1. monoclinic Cd₄SeSTe₂ (Pm): Stillinger-Weber (force field) volume 29.9 Å³ per atom
2. tetragonal V₃Ni₂ (I4/mmm): PBEsol volume 11.7 Å³ per atom
3. tetragonal Sr₂Pd₄SnGe₃ (P-4m2): PET-OMAD-S (machine-learned potential) volume 20.1 Å³ per atom
4. cobaltite (CoAsS): MACE-MPA-0 (machine-learned potential) volume 14.7 Å³ per atom [experiment: volume = 14.51 Å³/atom (diffraction)]
5. Bi7Sb (R3m): PET-OMAD-S (machine-learned potential) volume 33.9 Å³ per atom
6. tetragonal Sc₅Co₄Pd (P4/mmm): MACE-MPA-0 (machine-learned potential) volume 15.8 Å³ per atom
7. trigonal Sn₃PtTe₈ (P-3m1): SG4 volume 28.0 Å³ per atom
8. rhombohedral Cd₄HgSe₂Te₃ (R3m): Stillinger-Weber (force field) volume 31.3 Å³ per atom